{"compound": "calcite-type indium borate", "space_group": "R-3c", "lab value": "band gap 5.4 eV (powder)", "method": "r²SCAN", "calculated energy band gap [eV]": 3.32}
{"compound": "yttrium scandium aluminum nitride (YScAlN3)", "space_group": "Cm", "system": "uniaxial strain ε = +1% along [010]", "method": "GGA-PBEsol", "calculated energy band gap [eV]": 0.32}
{"compound": "hexagonal lanthanum bromide", "space_group": "P6_3/m", "lab value": "optical gap 5.4 eV (10 K, synchrotron luminescence excitation spectra)", "method": "PBE0", "calculated energy band gap [eV]": 5.34}
{"compound": "In5N2As3", "space_group": "R3m", "system": "uniaxial strain ε = +1.6% along [0001]", "method": "LDA", "calculated energy band gap [eV]": 0.00}